Calculated properties

GFN1-xTB (tight binding) predicts that HfPt₄Se₉Te [P3m1] (+0.8% biaxial strain in the (0001) plane) (remark: doubtful: it relaxed to a cell whose proportions differ from the given one's by over 8%) has a volume per atom of 20.1 Å³/atom.

HSE06 hybrid DFT predicts that the silver tin antimonide AgSnSb [F4̄3m] (+1.5% uniaxial strain along [001]) has a volume per atom of 26.4 Å³/atom.

Stillinger-Weber (force field) predicts that Cd₂STe [Pmn2₁] (at 1 GPa) has a volume per atom of 28.5 Å³/atom.

DFT (PBEsol) gives NbVO5 [Ama2] (+3.6% biaxial strain in the (001) plane) a volume per atom of 20.3 Å³/atom.

When MnNi (P4/mmm) is measured, the volume is 11.89 Å³/atom (diffraction). HSE06 hybrid DFT predicts that L10 MnNi [P4/mmm] has a volume per atom of 12.9 Å³/atom.

optB86b-vdW predicts that the francium titanium chloride Fr₂TiCl₆ [Fm3̄m] has a volume per atom of 30.3 Å³/atom.

PET-OMat-S (machine-learned potential) gives CoCuAl [I4mm] (-3.6% uniaxial strain along [110]) a volume per atom of 11.8 Å³/atom.

HSE12 predicts that the molybdenum indium gallium oxide Mo₂InGaO₈ [Imm2] has a volume per atom of 11.2 Å³/atom.

As measured, LaTaO4 (Cmc21) has a volume of 13.63 Å³/atom (diffraction). DFT-LDA predicts that LaTaO4 [I41/a] has a volume per atom of 13.4 Å³/atom.

EAM (force field) predicts that the Ti-Al-Mo-Ni compound Ti₅AlMo₃Ni₃ [Cmm2] has a volume per atom of 15.5 Å³/atom.

MACE-MPA-0 (machine-learned potential) predicts that the tin lead silicide Sn₃Pb₂Si₃ [Amm2] has a volume per atom of 30.8 Å³/atom.

Experimentally, MoO3 (Pnma) has a volume of 12.68 Å³/atom (diffraction). BEEF-vdW gives β-molybdic oxide a volume per atom of 14.2 Å³/atom.

PET-OMat-S (machine-learned potential) gives ScGaAlN3 [I4mm] (at 5 GPa) a volume per atom of 9.8 Å³/atom.

DFT (PBEsol) gives the Pt-Ni-Pd compound Pt₈NiPd [P4/m] (+0.8% biaxial strain in the (001) plane) a volume per atom of 14.6 Å³/atom.

DFT (PBEsol) gives YLu3Ni4Sb4 [P-43m] a volume per atom of 19.9 Å³/atom.

r2SCAN+SOC gives the molybdenum tungsten nitride Mo₃WN₂ [Pmm2] (-1% uniaxial strain along [001]) a volume per atom of 11.9 Å³/atom.

vdW-DF3-opt2 gives zinc-blende BeS [F-43m] a volume per atom of 14.3 Å³/atom.

HSE06 hybrid DFT gives Zr4RuCu [Cmmm] (+0.5% biaxial strain in the (100) plane) a volume per atom of 19.2 Å³/atom.

r2SCAN+D3(BJ) predicts that BiY3Se6 [Pm] has a volume per atom of 28.5 Å³/atom.

r2SCAN+rVV10 predicts that La₂TeSeF₂ [Amm2] has a volume per atom of 22.6 Å³/atom.

Experiment gives unstrained WSe2 (P63/mmc) a volume of 20.26 Å³/atom (diffraction). GFN1-xTB (tight binding) predicts that 2H-tungsten(IV) selenide [P6₃/mmc] (-1% uniaxial strain along [0001]) has a volume per atom of 18.7 Å³/atom.

DFT-LDA gives SnGeO₂ [P4mm] (-3% biaxial strain in the (001) plane) a volume per atom of 14.1 Å³/atom.

r2SCAN meta-GGA gives In₃AlPAs₃ [P3m1] a volume per atom of 26.3 Å³/atom.

r2SCAN+rVV10 gives PtNiB2 [Pmn21] a volume per atom of 9.6 Å³/atom.